Computed values

Within HSE06 hybrid DFT, AuGaS2 (I-42d) is found to have a computed lowest direct bandgap of 1.067 eV and a hole effective mass mh* harmonically averaged over directions of 0.371 m_e.

In experiments on B6As (R-3m), the smallest direct gap is 3.46 eV (film, room-temperature spectroscopic ellipsometry). B6As (boron subarsenide) (R-3m, No. 166) (+2.25% shear strain between [0001] and [11-20]) was studied in HSE06@PBE, where its computed lowest direct bandgap equals 3.466 eV.

Ag5S2Cl (C2/m, No. 12) was studied in HSE06 hybrid DFT, where its computed lowest direct bandgap equals 3.003 eV and its hole effective mass mh* harmonically averaged over directions equals 0.845 m_e.

BiAuTe (C2/c, No. 15) (on the lattice of AuSbTe) was studied in HISS, where its computed lowest direct bandgap equals 0.974 eV.